Calculated properties

At the BLYP level, TaZrHf₂N₄ (space group No. 25) shows a calculated bandgap of 0.00 eV.

According to PBEsol, GaRuMg (space group No. 47) (biaxial ε∥ = +2.4%, (100) plane) (remark: without LO-TO splitting) has a top zone-centre optical mode of 298 cm^-1.

According to PBEsol, PdY₂Te (space group No. 160) has a density of electronic states g(E) within roughly 0.2 eV on either side of the Fermi level of 0.428 states/eV per atom, an average electron speed at the Fermi level of 3.119 10⁵ m/s, an isotropic shear modulus μ (Hill approximation) of 30.67 GPa, an isotropic Young's modulus in the Voigt–Reuss–Hill (VRH) scheme of 80.08 GPa, a C11 of 95.30 GPa and a C12 of 44.87 GPa.

At the HSE06 level, CdNa₂SiS₃Te (space group No. 8) shows a volume per atom of 25.5 Å³ per atom.

At the r2SCAN+rVV10 level, SrLa2PbO6 (space group R-3) shows a formation energy from the elements of -2.79 eV atom⁻¹.

According to SevenNet-0 (machine-learned potential), Al₂CaO₄ (space group No. 11) (biaxial ε∥ = -0.8%, (001) plane) (remark: without LO-TO splitting) has a top zone-centre optical mode of 716 cm^-1.

According to r2SCAN, ZnLiRbO₂ (space group No. 12) has a unit-cell edge length a of 10.84 angstrom, a b of 3.380 angstrom, a c-axis lattice parameter of 8.401 angstrom, a density of 4.623 g/cm³, an average nearest-neighbour interatomic distance of 2.147 angstrom and a β angle of the conventional unit cell of 117.7 deg.

At the PBEsol level, GeSi₉ (space group No. 44) shows a vL (polycrystal) of 8.050 km s⁻¹, an isotropic aggregate VS of 4.782 km s⁻¹ and a θD^el of 577.9 K.

According to PET-OMat-S (machine-learned potential), ZrSc₃ (space group No. 65) (remark: without LO-TO splitting) has a top zone-centre optical mode of 194 cm^-1.

At the r2SCAN level, Au₄Rb₄Se₂TeS (space group No. 44) shows a directionally averaged hole effective mass (harmonic mean) of 0.790 m_e, a highest phonon frequency at q = 0 for the cell used in the calculation of 321.3 cm^-1 and an energy relative to the composition-weighted average of Rb₂Au₂SeTe and Rb₂Au₂SeS in their Amm2 forms of 1.965 meV atom⁻¹.

According to HISS, Cu2CoSiS4 (space group I-42m) (remark: not the ground state) has a volume per atom of 18.0 Å³ per atom. Measurements on it find a volume of 17.87 Å³/atom (diffraction).

According to PBEsol, Pt₃Ge₂ (space group No. 164) has a calculated bandgap of 0.00 eV.

According to PBEsol, SnSi₄C₅ (space group No. 119) has a C33 of 339.6 GPa, a C44 of 192.1 GPa, a Poisson's ratio (Voigt–Reuss–Hill average) of 0.195, an empirical Vickers hardness estimate of 23.32 GPa, a vL (polycrystal) of 9.771 km s⁻¹ and an isotropic aggregate VS of 6.013 km s⁻¹.

At the r2SCAN-L level, Ag₂BaSi₂ (space group No. 139) shows a density of electronic states g(E) within roughly 0.2 eV on either side of the Fermi level of 0.370 states/eV per atom.

At the PET-MAD-S 1.6 (machine-learned potential) level, LiNaK₂S₂ (space group No. 115) shows a frequency of the lowest Γ-point optical mode (negative values denote imaginary frequencies) of 92.37 cm^-1.

According to r2SCAN, ZnHg₃Te₄ (space group No. 38) (at p = 2 GPa) has a unit-cell edge length a of 4.498 angstrom, a b of 9.014 angstrom, a c-axis lattice parameter of 12.72 angstrom, a density of 7.581 g/cm³ and an average nearest-neighbour interatomic distance of 2.713 angstrom.